| compound | symmetry | system | functional | remark | result | experiment |
|---|---|---|---|---|---|---|
| plumbous iodide (PbI2) | - | ultrathin sheet | DFT-LDA | - | VBM depth below vacuum 6.37 eV | - |
| LaScO3 | P21/m | - | DFT (PBE) | - | theoretical density 4.741 g/cm^3; mean nearest-neighbour distance 2.099 Å; lattice parameter along the a axis 6.174 Å; b-axis lattice constant 4.017 Å; c 6.846 Å; β (conventional cell) 106.9 deg | LaScO3 (perovskite, Pnma): density = 5.786 g/cm³ (from unit-cell volume) |
| fluorite cadmium difluoride | - | under biaxial strain of -1.2% in the (001) plane | DFT (PBEsol) | - | strain energy 2.367 meV atom⁻¹; avg. in-plane stress (+ = tension) -2.429 GPa | - |
| Sc5InN6 | No. 123 | - | DFT (PBEsol) | - | lattice parameter along the a axis 3.181 Å; c 13.57 Å; theoretical density 5.124 g/cm^3; mean nearest-neighbour distance 2.224 Å | - |
| Sc2GaN3 | Pm | - | DFT (PBEsol) | - | volume per atom 13.3 Å³/atom | - |
| TaMo6 | No. 69 | - | EAM (force field) | without LO-TO splitting | highest-frequency Γ mode without LO–TO splitting 281 1/cm | - |
| elemental silicon (Si) | - | - | Tersoff (force field) | - | empirically predicted hardness H_V 8.626 GPa; longitudinal sound speed in the polycrystalline material 8.672 km/s; shear sound speed (polycrystalline) 4.950 km/s; θ_D from elastic constants 603.3 K | microindentation hardness = 1150 kgf/mm², or 11.28 GPa, longitudinal speed of sound = 8.47 km/s, transverse speed of sound = 5.3 km/s (cubic), Debye temperature = 645 K (cubic, single crystal) |
| LuSiGeNbO8 | I-4m2 | at 8 GPa | DFT (PBE) | - | calculated direct band gap 3.191 eV | - |
| hafnium(IV) oxide (HfO2) | No. 154 | - | DFT (PBEsol) | - | volume per atom 24.3 Å³/atom | HfO2 (P21/c): volume = 11.53 Å³/atom (diffraction) |
| ordered W0.25Mo0.75Te2 | No. 25 | under biaxial strain of +1.6% in the (010) plane | TASK | - | orientationally averaged effective hole mass (harmonic average) 1.103 m_e | - |
| D023 hafnium trialuminide | - | - | PET-OMAD-S (machine-learned potential) | - | volume per atom 16.8 Å³/atom | - |
| lead monoselenide (PbSe) | - | ultrathin sheet, in-plane uniaxial ε = -0.5%, ⊥ shortest lattice translation | r2SCAN meta-GGA | - | VBM depth below vacuum 4.58 eV | - |